Calculated properties

SevenNet-l3i5 (machine-learned potential) predicts that cubic zinc selenide in Fm-3m has a V/N of 19.4 Å^3/atom. When ZnSe (F-43m) is measured, the volume is 22.76 Å³/atom (diffraction).
rev-vdW-DF2 predicts that hexagonal Pd2Ge in P63/mmc has a V/N of 15.4 Å^3/atom.
PBEsol gives HfZr2Ti3N6 in Cm (+1.5% biaxial strain in the (001) plane) a V/N of 10.8 Å^3/atom.
PBE gives orthorhombic Rb2YTe2F in Cmmm a V/N of 34.2 Å^3/atom.
PBEsol gives zinc-blende gallium nitride (+2% isotropic strain within the (110) plane) a V/N of 11.7 Å^3/atom. Measurements on unstrained GaN (P63mc) find a volume of 11.52 Å³/atom (diffraction).
PBEsol predicts that A-type gadolinium oxide has a V/N of 13.9 Å^3/atom. In experiments on Gd2O3 (Ia-3), the volume is 15.70 Å³/atom (diffraction).
PBE+D3(BJ) gives rhombohedral GeSiC2 in R3m (P = 3 GPa) a V/N of 11.6 Å^3/atom.
CHGNet 0.3.0 (machine-learned potential) predicts that Ag2Cu3AuSn2 in Pm (+1% biaxial strain in the (001) plane) (remark: doubtful: it relaxed to a cell whose proportions differ from the given one's by over 8%) has a V/N of 17.4 Å^3/atom.
r2SCAN gives trigonal lanthanum lutetium oxide in P3m1 (+2% strain applied along the [0001] axis) a V/N of 14.8 Å^3/atom.
PBEsol gives monoclinic KInP2S7 in C2 (-2.25% isotropic strain within the (001) plane) a V/N of 24.5 Å^3/atom. Experiment gives unstrained KInP2S7 (C2) a volume of 24.74 Å³/atom (diffraction).
MACE-MPA-0 (machine-learned potential) predicts that tetragonal KNbO2S in P4mm (+4.5% isotropic strain within the (001) plane) has a V/N of 20.5 Å^3/atom.
PET-MAD-S 1.6 (machine-learned potential) predicts that tetragonal TaWRu3Co3 in P4mm (+0.75% isotropic strain within the (001) plane) has a V/N of 13.1 Å^3/atom.